First-principles data

K2CaCd2Te4 in C2/m by DFT-PBEsol (remark: doubtful) → static dielectric constant κ 12
YLuVAsO8 in I-4m2 by DFT-PBEsol → static dielectric constant κ 11
LaY3O4F4 in I4mm by DFT-r2SCAN → static dielectric constant κ 14
MgCdZnS3 in P1 by DFT-r2SCAN → static dielectric constant κ 8
Ba3In2O6 in I4/mmm, +1% strain applied along the [110] axis by DFT-r2SCAN → static dielectric constant κ 23
BaMg5P4 in P-3m1 by DFT-r2SCAN → static dielectric constant κ 19
Ba2MgCaSe4 in P2/m by DFT-r2SCAN → static dielectric constant κ 17
KScS2 in P-3m1 by DFT-r2SCAN → static dielectric constant κ 13
K2ZrH6 in P-62m by DFT-PBEsol → static dielectric constant κ 7
Mg2SrS3 in P-3m1 by DFT-PBEsol → static dielectric constant κ 15
calcium fluoroberyllate (CaBeF4) in I41/a, shear strain of +1.8% between the [110] and [001] directions by DFT-r2SCAN → static dielectric constant κ 7
calcium pyrovanadate (Ca2V2O7) in P-1, +1.5% strain applied along the [010] axis by DFT-r2SCAN → static dielectric constant κ 14
aluminum tetraoxycarbide (Al4CO4) in Cmc21, -0.5% (001) biaxial strain by r2SCAN+D3(BJ)-ATM → static dielectric constant κ 6
post-perovskite magnesium metagermanate in Cmcm, +2% biaxial strain parallel to (010), zero out-of-plane strain by DFT-PBEsol → static dielectric constant κ 35; vs experimental value: unstrained MgGeO3 (Pbca): static permittivity = 6.8 (polycrystal, microwave dielectric measurement)
KTaO2 in P63/mmc by DFT-PBEsol (remark: doubtful) → static dielectric constant κ 11
FrCdCl3 in P63/mmc by DFT-r2SCAN → static dielectric constant κ 8
indium niobate (InNbO4) in Pnc2 by DFT-r2SCAN → static dielectric constant κ 19
Ag2CdSiS4 in Pmn21, +2.4% (010) biaxial strain by DFT-PBEsol (remark: doubtful) → static dielectric constant κ 10
calcium disulfide (CaS2) in C2/c by DFT-PBEsol (remark: doubtful) → static dielectric constant κ 12
CuSn2GaO4 in C2/m by DFT-PBEsol (remark: doubtful) → static dielectric constant κ 22
KSbSe2 in R-3m by DFT-PBEsol (remark: doubtful) → static dielectric constant κ 44
BaSnWO6 in P312 by DFT-PBEsol → static dielectric constant κ 17
Zn4S2SeTe in Pm, -0.8% strain applied along the [100] axis by DFT-r2SCAN → static dielectric constant κ 9
high-temperature hexagonal barium aluminate, shear strain of +1.8% between the [1-100] and [0001] directions by DFT-PBEsol → static dielectric constant κ 14
KLi2SbS4 in I-42m by DFT-PBEsol → static dielectric constant κ 8
LaRhF6 in R-3 by DFT-PBEsol → static dielectric constant κ 7
Sr2OBrI in C2/m by r2SCAN+D4 → static dielectric constant κ 6
Ba2SeS2 in Cmc21 by r2SCAN+D4 → static dielectric constant κ 17
Be4SO3 in Amm2 by DFT-r2SCAN → static dielectric constant κ 9
KNa2YCl6 in R3 by DFT-PBEsol → static dielectric constant κ 6
oxide argyrodite Li6PO5Br by r2SCAN+D4 → static dielectric constant κ 9
cubic barium zirconate in Pm-3m, shear strain of +4.5% between the [110] and [001] directions by DFT-PBEsol (remark: doubtful: two programs disagree under PBEsol) → static dielectric constant κ 82; vs experimental value: unstrained BaZrO3 (perovskite, Pm-3m): static permittivity = 40 (ceramic)